Simulation summary

crystal	space group	case	functional	remark	maximum zone-center phonon frequency (no LO-TO splitting) [cm-1]	lab value
ordered HgTe0.5Se0.25S0.25	Cm	-	PET-OMAD-S (machine-learned potential)	without LO-TO splitting	305	-
wurtzite ZnS	P6_3mc	biaxial ε_∥ = -2.4%, (11-20) plane	DFT (PBE)	without LO-TO splitting	338	unstrained ZnS (F-43m): highest zone-centre phonon 278 cm⁻¹ (at 16 K, by Raman scattering)
Ni1 Si1 Ti1	F-43m	-	SevenNet-0+D3(BJ) (machine-learned potential)	without LO-TO splitting	323	-
Al3 As1 P2	Imm2	-	GFN1-xTB (tight binding)	without LO-TO splitting	402	-
Si1 Ti1	Cmmm	biaxial ε_∥ = +3%, (001) plane	DFT (r2SCAN)	without LO-TO splitting	358	-
SnGeS2	Pmn21	-	DFT-LDA	without LO-TO splitting	304	-
Si-I	-	-	DFT (PBEsol)	without LO-TO splitting	509	highest zone-centre phonon 520 cm⁻¹ (Raman scattering)
K2SbNbO6	Fm-3m	-	MACE-MPA-0 (machine-learned potential)	without LO-TO splitting	800	-
GeBiSbS4	I-4m2	-	SevenNet-0 (machine-learned potential)	without LO-TO splitting	214	-
Al2 O6 Pb1 Sr1	Imm2	-	MACE-MPA-0 (machine-learned potential)	without LO-TO splitting	674	-
Y3Sc2GaN6	Cm	-	PET-MAD-S 1.6 (machine-learned potential)	without LO-TO splitting	637	-
ordered In0.5Sc0.5N	P4/mmm	-	DFT (PBEsol)	without LO-TO splitting	510	-